With DFT (r2SCAN), we obtain for In_Si in GeSi₂O₆ (C2) (1 of 8 replaced) (remark: doubtful: it includes the strain energy of another functional's geometry) an energy of substitution of 7.5 eV.

Calculations on sodium aluminum silicide (NaAlSi) (P4/nmm) with DFT (r2SCAN) yield a cell parameter a of 4.109 Å and a length of lattice vector c of 7.315 Å. In the lab, it shows a = 4.122, c = 7.363 Å (anti-PbFCl type, tetragonal, XRD).

Calculations on the zinc-blende Si₀.₅Ge₀.₅(110) surface (9.8-Å-thick slab passivated with hydrogen) with PW91 yield a CBM depth below vacuum of 3.5 eV.

With DFT (PBEsol), we obtain for YPbPS (P4/mmm) a DOS within ~0.4 eV of E_F of 0.106 states/eV per atom.

With HSE03, we obtain for the (112̄0) surface of lead tin selenide (PbSnSe₂) (R3̄m) (8.7 Å thin film) a CBM depth below vacuum of 3.6 eV.

Calculations on SeS₂ (C2) with r²SCAN+D3(BJ) (remark: doubtful: it includes the strain energy of another functional's geometry) yield a mixing energy relative to Se and S in the P3121 structure of 26.26 meV per atom.

Calculations on a neutral C vacancy in Hf2NbCN2 (P3m1) (24-atom cell, from the pure elements) with DFT (r2SCAN) yield a defect formation energy of 1.9 eV.

Calculations on In₃Al₂GaZn₃O₁₂ (Cm) with DFT (PBEsol) yield a formation energy from the elements of -2.0 eV atom⁻¹.